DFT results

With DFT-PBE, we obtain for the (010) face of ordered Sc<sub>0.5</sub>Al<sub>0.5</sub>N (Pmmn, no. 59) (t<sub>film</sub> = 10.9 Å) a computed E<sub>g</sub> (direct) of 1.087 eV. With DFT (LDA), we obtain for Mg<sub>2</sub>Ti<sub>3</sub>SnO<sub>10</sub> (Cm, no. 8) (remark: doubtful) a harmonic average of the effective mass of holes over crystal directions of 1.159 m0. With DFT-PBE, we obtain for ordered TaAs<sub>0.5</sub>P<sub>0.5</sub> (P-6m2, no. 187) (remark: doubtful: it includes the strain energy of another functional's geometry) an E<sub>form</sub> of -0.73 eV/atom. With DFT (LDA), we obtain for the (010) face of AgTlTe (Pnma, no. 62) (t<sub>film</sub> = 7.3 Å) an ionization potential of 4.63 eV. Calculations on neutral interstitial oxygen (O<sub>i</sub>) in MnInAlO<sub>4</sub> (Imma, no. 74) (supercell of 28 atoms) with DFT-PBEsol (remark: not the ground state) yield a max. displacement of host atoms of 0.825 Å. Calculations on a neutral Si vacancy (site 1 of 2) in GeSi3O8 (P2/m) (48-atom cell) with hybrid DFT (HSE06) (remark: doubtful: the step to a band edge, which was taken from another method's bands, may not hold here) yield a computed largest spacing between adjacent energy levels near the Fermi level of 4.642 eV and a computed gap between the highest occupied and lowest unoccupied levels of 0.507 eV. With SevenNet-0+D3(BJ) (machine-learned potential), we obtain for Al<sub>2</sub>PCl (Pmn2<sub>1</sub>, no. 31) an average volume per atom of 23.6 Å^3/atom. Calculations on the (010) face of InSc<sub>2</sub>BN<sub>4</sub> (Cm, no. 8) (t<sub>film</sub> = 5.2 Å) with DFT-PBEsol yield a mean distance to the closest neighbouring atom of 1.781 Å, a height difference between the highest and lowest nuclei in the film of 3.545 Å and a shortest interatomic distance of 1.458 Å. Calculations on HfNbAlC (P-3m1, no. 164) with DFT (r2SCAN) yield an average DOS within approximately ±0.4 eV of the Fermi level of 0.327 states/eV per atom. Calculations on Pt substituting for Ag (site 2 of 3) in Ag5In3 (P-3m1) (1 in 20) with DFT-PBE yield a unit-cell parameter a of 3.106 Å, a lattice parameter c of 20.15 Å, an average distance from the impurity site to the 12 nearest atoms of 2.974 Å and a change in average atomic volume of -0.549 %. Calculations on the (010) surface of HfNbAl6 (C2/m) (5.8 Å film) with DFT-PBE yield a computed VBM–CBM gap of 0.00 eV. Calculations on Mg<sub>2</sub>ZnO<sub>3</sub> (Immm, no. 71) with SevenNet-0+D3(BJ) (machine-learned potential) yield an E<sub>form</sub> of -2.39 eV/atom. With DFT-PBE, we obtain for the (110) surface of VFeSb (F-43m) (8.1 Å film) (remark: doubtful) a computed VBM–CBM gap of 0.00 eV. Calculations on a 2D sheet of SnPtS<sub>4</sub> (C2/m, no. 12) (2 monolayers) with HSE06@PBE yield an electron affinity (EA) of 4.81 eV. Calculations on the (101) face of MoCo (P4/mmm, no. 123) (t<sub>film</sub> = 4.3 Å) with SevenNet-0 (machine-learned potential) yield a surface energy per unit area of 2.03 J/m². Calculations on a 2D sheet of 3R-tantalum disulfide (3 monolayers) with PBE+rVV10L yield a work function Φ of 5.98 eV. When TaS2 (P63/mmc) is measured, the work function is 5.6 eV.